Zr$_8$CN$_7$ (No. 2) / PBE / mean density of states in a window of roughly ±0.4 eV centred on E$_F$: 0.315 states/eV per atom
beta-Pt$_2$Si / PBEsol / volume per atom: 14.4 Å3/atom [observed: Pt2Si (I4/mmm): volume = 15.49 Å³/atom (diffraction)]
Bi$_2$K (No. 141) / PBEsol / lattice parameter along the a axis: 6.499 Å / c-axis length: 9.939 Å / theoretical density: 7.231 g cm⁻³ / mean nearest-neighbor separation: 3.446 Å / mean interatomic distance between potassium and its 16 nearest neighbouring atoms: 3.959 Å
In$_2$AsSb (No. 115) / PBEsol / calculated energy of the lowest unoccupied state relative to the highest occupied state: 0.000 eV
HfTaS2TeSe, sheet / PBE / vacuum work function: 4.77 eV
In3AsSb2 (Cmc21) / PBE / mean density of states in a window of roughly ±0.4 eV centred on E$_F$: 0.357 states/eV per atom
Rb$_2$ClI (No. 123), point defect Se$_\text{Cl}$, 1/8 substitution / PBEsol (remark: doubtful) / maximum local spin moment: 0.312 μB
Ge$_2$Al$_2$S$_5$ (No. 164), nanosheet, 1 monolayer / PBEsol / CBM depth below vacuum: 5.33 eV
vacancy-ordered double perovskite PbCs$_2$Cl$_6$(110) slab, 15.3 Å slab / PBE / surface energy σ: 0.07 J m-2
Zr2TiMoSi8 (P2) / PBEsol (remark: doubtful: it includes the strain energy of another functional's geometry) / formation energy from the elements: -0.62 eV/atom
hcp Co(0001) slab (No. 194), 4.0 Å slab / PBEsol / surface energy σ: 2.46 J m-2 [observed: Co (β (HCP), P63/mmc): mean surface energy = 2.1 J/m²]
Zr$_2$Hf$_3$S$_3$Se$_7$ (No. 156), point defect V$_\text{Se}^{×}$ (site 2 of 7), 45-atom simulation cell / r2SCAN+D3(BJ) / mean outward displacement of first-shell atoms from the defect site: 0.303 Å / maximum change in position of a host atom: 0.327 Å
Bi$_2$PbTe$_4$, nanosheet / r²SCAN / lattice parameter along the a axis: 4.461 Å / mean nearest-neighbor separation: 3.142 Å / geometric thickness (center to center of the outermost atoms): 11.35 Å / mean interatomic distance between bismuth and its 6 nearest neighbouring atoms: 3.177 Å
PbCs$_2$GeI$_6$ (No. 83) / TPSS (remark: doubtful: it includes the strain energy of another functional's geometry) / mixing energy relative to CsPbI$_3$ and CsGeI$_3$ in the P4/mbm structure: 8.348 meV atom⁻¹
rutile TiO$_2$(100) slab (No. 136), 9.2 Å slab / rSCAN / CBM depth below vacuum: 5.39 eV [observed: TiO2 (rutile, P42/mnm): electron affinity = 4 eV (single crystal, vacuum-reduced n-type, derived using Au work function 4.9 eV, Au Schottky barrier height)]
MoWSTe$_3$ (No. 26), nanosheet, 2-layer stack / HSE06@PBE (remark: doubtful) / CBM depth below vacuum: 3.22 eV